DFT results

Task: estimate the r2SCAN result for cubic scandium nitride.
Answer: calculated band-gap energy 0.3 eV
In experiments on ScN (Fm-3m), the band gap is 0.9 eV.

Task: estimate the SevenNet-0 (machine-learned potential) result for rhombohedral ordered Mg0.5Zn0.5SiO3 (space group R3) (remark: without LO-TO splitting).
Answer: maximum zone-center phonon frequency (no LO-TO splitting) 771 cm⁻¹

Q: What does PBE give for rhombohedral RbLaS2 (space group R-3m) (-2% isotropic strain within the (0001) plane)?
A: The V/N is 30 A^3/atom.
In experiments on unstrained RbLaS2 (R-3m), the volume is 30.54 Å³/atom (293 K, diffraction).

Q: What does PBEsol give for a two-dimensional structure of NiBr2 (nickel bromide) (uniaxial ΔL/L0 = +2% along the in-plane direction orthogonal to a shortest lattice vector)?
A: The net spin moment is 0.7 Bohr magnetons per atom.

Q: What does PET-OMat-S (machine-learned potential) give for cubic NbHg6 (space group Fm-3m)?
A: The VRH shear modulus G is 18.92 GPa, the Hill-averaged Young's modulus is 50.62 GPa, the stiffness matrix element C11 is 67.88 GPa, the stiffness matrix element C12 is 44.13 GPa and the stiffness matrix element C44 is 25.85 GPa.

Q: What does r²SCAN+rVV10 give for rhombohedral CdHfAs2 (space group R3m) (at a pressure of 1 GPa)?
A: The calculated minimum direct band gap is 1.817 eV.

Q: What does LAK give for hexagonal PdS (palladium sulfide) (space group P63/mmc)?
A: The heat of formation is -0.2 eV/atom.
In experiments on PdS (P42/m), the formation enthalpy is -75 kJ/mol (298 K, thermochemical tables).

Q: What does SCAN give for rhombohedral LaCu2Si (space group R-3m)?
A: The calculated band-gap energy is 0.0 eV.

Q: What does PET-OMAD-S (machine-learned potential) give for Ti6AlSiC4 (space group P-6m2) (+2% biaxial strain in the (0001) plane)?
A: The energy relative to the unstrained structure is 10.65 meV/atom and the mean in-plane normal stress in the tension-positive convention is 6.829 GPa.

Q: What does HSE06 give for monoclinic Tl5Sb4Bi (space group Cm) (remark: doubtful: the step to a band edge, which was taken from another method's bands, may not hold here)?
A: The calculated band-gap energy is 0.0 eV.

Q: What does PBE give for ScGa2AlN4 (space group Pm) (-2% uniaxial strain along [010])?
A: The CBM effective mass is 0.28 m_e.

Q: What does PBE+D3 give for InGaAlAs3 (space group Imm2) (remark: doubtful: it includes the strain energy of another functional's geometry)?
A: The heat of formation is -0.3 eV/atom.

Task: estimate the rigid-ion Morse (force field) result for TiSi2O6 (space group C2).
Answer: V/N 14 A^3/atom

Q: What does WC give for trigonal HfZr2N3 (space group P-3m1) (under uniaxial strain of -2.4% in the [11-20] direction)?
A: The density of states within about 0.4 eV of the Fermi energy is 0.316 states/eV per atom.

Task: estimate the WC result for tetragonal K4AsI (space group I4/mmm).
Answer: calculated band-gap energy 0.0 eV

Q: What does r2SCAN give for V (space group Im-3m)?
A: The stiffness matrix element C44 is 17.65 GPa, the Poisson's ratio (Voigt–Reuss–Hill average) is 0.427, the longitudinal sound speed in the polycrystalline material is 6.123 km s⁻¹, the polycrystalline transverse sound velocity is 2.189 km s⁻¹ and the elastic Debye temperature θD is 312.6 K.
As measured, it has a C44 of 43.15 GPa (single crystal, 298 K), a Poisson's ratio of 0.36 (commercial-purity metal), a longitudinal speed of sound of 6000 m/s (bcc), a transverse speed of sound of 2774 m/s (293 K) and a Debye temperature of 380 K (low-temperature value).

Q: What does PBEsol give for spinel iron indium sulfide (under uniaxial strain of +3.6% in the [001] direction)?
A: The density of states within about 0.4 eV of the Fermi energy is 0.388 states/eV per atom, the DOS spin polarization near EF is -92.79 %, the highest spin moment of any atom is 3.078 μB, the energy relative to the unstrained structure is 5.691 meV/atom and the uniaxial stress σ (positive in tension) is 2.475 GPa.

Q: What does PBE give for rhombohedral ordered Ge0.7Si0.3 (space group R3m) (-0.8% isotropic strain within the (10-10) plane) (remark: doubtful)?
A: The CBM effective mass is 0.12 m_e.

Task: estimate the PBE result for α-tin.
Answer: V/N 37 A^3/atom
As measured, Sn (Fd-3m) has a volume of 34.19 Å³/atom (diffraction).

Task: estimate the LDA result for a two-dimensional structure of InI (indium(I) iodide) (uniaxial ΔL/L0 = +1% along the in-plane direction orthogonal to a shortest lattice vector).
Answer: CBM depth below vacuum 3.1 eV

Q: What does PBE give for Ba3B2As4 (space group P212121)?
A: The CBM effective mass is 0.65 m_e.

Task: estimate the PBEsol result for hexagonal TiSi2C3 (space group P63mc) (remark: without LO-TO splitting).
Answer: maximum zone-center phonon frequency (no LO-TO splitting) 853 cm⁻¹

Q: What does PET-OMat-S (machine-learned potential) give for trigonal ordered Hg0.5Zn0.5Se (space group P3m1) (under uniaxial strain of -1.2% in the [1-100] direction)?
A: The V/N is 27 A^3/atom.

Task: estimate the PET-OMat-S (machine-learned potential) result for hexagonal Ni7Al2Ga2 (space group P-6m2) (-3% isotropic strain within the (0001) plane).
Answer: energy relative to the unstrained structure 26.96 meV/atom and mean in-plane normal stress in the tension-positive convention -12.05 GPa